orthorhombic La2Mg4FeRh (Amm2, orthorhombic) / DFT (r2SCAN) / cell volume per atom: 23 Å^3/atom
monoclinic V6Cr2Al (C2/m, monoclinic) / DFT (r2SCAN) / cell volume per atom: 13 Å^3/atom
triclinic BaNiUS4 (P-1, triclinic) / DFT (r2SCAN) / cell volume per atom: 23 Å^3/atom
monoclinic AgMnH2Cl8 (C2/m, monoclinic) / r2SCAN+U+rVV10 / cell volume per atom: 22 Å^3/atom
hexagonal ScAgAl (P6_3/mmc, hexagonal) / DFT (r2SCAN) / cell volume per atom: 19 Å^3/atom
Ti6Fe5Ru (Immm) / DFT (r2SCAN) / cell volume per atom: 13 Å^3/atom
orthorhombic Ga4SnSe7 (Pmn2_1, orthorhombic) / r2SCAN+rVV10 / cell volume per atom: 26 Å^3/atom; vs experiment: Ga4SnSe7 (Pc): volume = 26.25 Å³/atom (293 K, diffraction)
tetragonal YAuBi2 (I4/mmm, tetragonal) / r2SCAN+rVV10 / cell volume per atom: 26 Å^3/atom